{"formula": "(101̄1)-oriented C₄Si surface", "sg": "R3̄m", "case": "7.1 Å thick film", "xc": "DFT-LDA", "work function [eV]": 5.77}
{"formula": "wurtzite AgBr", "expt.": "AgBr (Fm-3m): volume 24.07 Å³/atom (diffraction)", "xc": "DFT-LDA", "mean atomic volume [Å^3/atom]": 28.1}
{"formula": "stannite-type Cu₂HgGeS₄", "case": "Ni substituting for Cu (Ni_Cu), 1 in every 8 substituted", "xc": "GGA-PBEsol", "remark": "doubtful: the moment doesn't fit the electron count, so bands are partly filled on this k-mesh", "total spin magnetic moment of the cell [μB]": 0.818, "largest local magnetic moment (spin contribution) [μB]": 0.507}
{"formula": "ordered Sn₀.₂Ge₀.₈", "sg": "I4̄m2", "case": "Sb substituting for Ge (Sb_Ge) (site 2 of 5), doped with 6.25% antimony", "xc": "GGA-PBE", "electronic density of states near the Fermi level (within about 0.4 eV) [states/eV per atom]": 0.170}
{"formula": "RhNiAs", "sg": "P4/nmm", "xc": "GGA-PBEsol", "electronic density of states near the Fermi level (within about 0.4 eV) [states/eV per atom]": 0.257}
{"formula": "(010)-oriented In₂AlP₃ surface", "sg": "Cc", "case": "18.2 Å thick film", "xc": "HSE06@PBE", "EA [eV]": 3.97}
{"formula": "(010)-oriented K₂PdO₂ surface", "sg": "Immm", "case": "7.9 Å thick film", "xc": "r2SCAN meta-GGA", "calculated Eg^dir [eV]": 0.405}
{"formula": "SnGeSi", "sg": "P3m1", "case": "Al substituting for Sn (Al_Sn) (next to 4 Ge), 1 in every 8 substituted", "xc": "DFT-LDA", "remark": "doubtful: it includes the strain energy of another functional's geometry", "substitution energy E_sub [eV]": -0.14}
{"formula": "AgInI₄", "sg": "P2/m", "case": "freestanding sheet, 1-layer-thick film", "xc": "PBE+D3", "EA [eV]": 4.87}
{"formula": "Li4BaN2", "sg": "I41/amd", "xc": "PET-OMat-S (machine-learned potential)", "arithmetic mean of the Voigt and Reuss shear moduli [GPa]": 17.08, "VRH Young's modulus [GPa]": 46.16, "elastic tensor component C11 [GPa]": 127.8, "elastic tensor component C12 [GPa]": 12.16, "elastic tensor component C13 [GPa]": 13.96, "elastic tensor component C33 [GPa]": 130.7}
{"formula": "Al₄PAs₂Sb", "sg": "R3m", "xc": "GGA-PBE", "remark": "without LO-TO splitting", "ω_max(Γ) [cm^-1]": 423}
{"formula": "(110)-oriented BN surface", "sg": "F4̄3m", "case": "6.4 Å thick film", "xc": "revTPSS", "remark": "doubtful: it includes the strain energy of another functional's geometry", "surface energy [J/m2]": 2.92}
{"formula": "(100)-oriented GeSc₂SeTe₃ surface", "sg": "Imm2", "case": "11.4 Å thick film", "xc": "MACE-MPA-0 (machine-learned potential)", "surface energy [J/m2]": 0.12}
{"formula": "(110)-oriented half-Heusler MnNiAs surface", "case": "6.0 Å thick film", "xc": "DFT-LDA", "remark": "doubtful: it includes the strain energy of another functional's geometry", "surface energy [J/m2]": 1.84}
{"formula": "ordered AlAs₀.₅Sb₀.₅", "sg": "P3m1", "case": "neutral Al-on-As antisite (Al_As) (site 2 of 3), 48-site supercell", "xc": "r2SCAN meta-GGA", "calculated largest gap near EF [eV]": 0.514, "calculated HOMO-LUMO gap [eV]": 0.000}
{"formula": "GaAlPSb", "sg": "R3m", "xc": "GGA-PBEsol", "lattice parameter along the a axis [angstrom]": 4.102, "c [angstrom]": 20.21, "theoretical density [g/cm3]": 4.219, "mean nearest-neighbor separation [angstrom]": 2.445, "minimum nearest-neighbour distance [angstrom]": 2.363}
{"formula": "(112̄0)-oriented BiPd surface", "sg": "P6₃/mmc", "case": "13.0 Å thick film", "xc": "GGA-PBE", "electronic density of states near the Fermi level (within about 0.2 eV) [states/eV per atom]": 0.571}
{"formula": "BiSb₃Se₂Te₄", "sg": "Pm", "case": "freestanding sheet, 1-layer-thick film", "xc": "rev-vdW-DF2", "remark": "doubtful", "E_vac − E_VBM [eV]": 4.22}
{"formula": "Ga8Se5S3", "sg": "Cm", "xc": "PET-OMAD-S (machine-learned potential)", "remark": "doubtful: it includes the strain energy of another functional's geometry", "E_form [eV per atom]": -0.59}
{"formula": "BaSi", "sg": "Cmcm", "xc": "r2SCAN meta-GGA", "remark": "doubtful", "Fermi velocity averaged over the Fermi surface [10⁵ m/s]": 3.011}
{"formula": "Sc₃PO₇", "sg": "R3m", "case": "F substituting for O (F_O) (4-fold site), doped with 7.14% fluorine", "xc": "GGA-PBE", "calculated largest gap near EF [eV]": 4.065, "calculated HOMO-LUMO gap [eV]": 0.153}
{"formula": "Al₂B₂P₃N", "sg": "Pm", "xc": "GGA-PBEsol", "electronic density of states near the Fermi level (within about 0.4 eV) [states/eV per atom]": 0.094, "ΔH_mix relative to AlBN₂ (Pmc21) and AlBP₂ (Pmc21) [meV/atom]": 134.9}
{"formula": "Mn2SbBi", "sg": "P-6m2", "case": "(11-20) surface, 4.2 Å film", "xc": "GGA-PBE", "work function [eV]": 4.28}
{"formula": "(100)-oriented Hg₃S₂Se surface", "sg": "I4̄m2", "case": "6.3 Å thick film", "xc": "GGA-PBEsol", "EA [eV]": 4.69}